PBE+D3 gives the lithium barium gallium phosphide LiBaGaP2 in I-4m2 (+2% [001] uniaxial strain) an electron band mass of 0.33 m₀.
DFT (PBEsol) predicts that GePb5 in P3m1 has a cell volume per atom of 37.6 Å^3/atom.
r2SCAN meta-GGA predicts that Hf3N2O3 in Cmcm has a theoretical bandgap energy of 3.73 eV.
PET-MAD-S 1.6 (machine-learned potential) gives rock-salt ZnO an incompressibility of 178 GPa. Experimentally, ZnO (Fm-3m) has a bulk modulus of 202.5 GPa (powder, 300 K, high-pressure X-ray diffraction).
r2SCAN meta-GGA predicts that the cobalt sulfide CoS2 in Pa-3 (spin-paired calculation) (remark: doubtful: it includes the strain energy of another functional's geometry) has a total energy with respect to the ferromagnetically initialised solution of 224.2 meV per Co atom.
MACE-MPA-0 (machine-learned potential) gives ZrGeO4 in R-3m (remark: doubtful: it relaxed to a cell whose proportions differ from the given one's by over 8%) a second-order elastic constant C44 of 167.0 GPa, a VRH Poisson's ratio of 0.349, a longitudinal wave speed c_L in a polycrystal of 7.113 km s⁻¹, a shear sound speed (polycrystalline) of 3.429 km s⁻¹ and a Debye characteristic temperature from elastic data of 525.6 K.
DFT (PBEsol) predicts that cubic CdTe (-1% [111] uniaxial strain) has a cell volume per atom of 34.1 Å^3/atom. Experiment gives unstrained CdTe (F-43m) a volume of 34.01 Å³/atom (diffraction).
DFT (PBE) gives an isolated sheet of zirconium tin sulfide ZrSnS4 a theoretical bandgap energy of 0.31 eV.
PET-MAD-S 1.6 (machine-learned potential) gives the yttrium telluride YTe in P6_3/mmc a cell volume per atom of 29.8 Å^3/atom. As measured, YTe (Fm-3m) has a volume of 28.30 Å³/atom (diffraction).
r2SCAN meta-GGA predicts that the chromium molybdenum nitride CrMoN2 in P-3m1 (P-3m1 ordered phase, 62% dissimilar pairs) (remark: doubtful: the cells may differ in a second way, such as a distortion that only some of them made, so their differences needn't come from the stated change) has a density of states within about 0.4 eV of the Fermi energy of 0.517 states/eV per atom.
rev-vdW-DF2 predicts that MoSnS2Te2 in P-6m2 (at a pressure of 3 GPa) has a volumetric change of -5.913 %.
DFT (PBEsol) predicts that NaLiS2 in P3m1 has an electron band mass of 0.50 m₀.
DFT (PBE) predicts that an isolated sheet of gadolinium yttrium bromide GdYBr6 has a CBM depth below vacuum of 5.21 eV.
r²SCAN+rVV10 gives Ge2OF2 in C2/m (biaxially strained by -1% in the (001) plane) a theoretical bandgap energy of 3.35 eV.
r2SCAN meta-GGA predicts that Sr2TiN2I2 in I4/mmm (at a pressure of 10 GPa) has an electron band mass of 0.56 m₀.
SevenNet-l3i5 (machine-learned potential) predicts that PdRu3Ge2Si2 in Pm has a formation enthalpy of -0.46 eV/atom.